Pb2SSe in I41/amd, No. 141, (110)-oriented surface, 8.5 Å thick / HSE06 hybrid DFT / theoretical bandgap 1.82 eV [observed: bulk PbS0.5Se0.5 (alloy, Fm-3m): band gap = 0.33 eV (300 K)]
VMo2 in C2/m, (001) surface, 17.4 Å film / r2SCAN meta-GGA / mean nearest-neighbour distance 2.618 Å / film thickness measured between the outermost atomic centers 15.24 Å / shortest interatomic distance 2.555 Å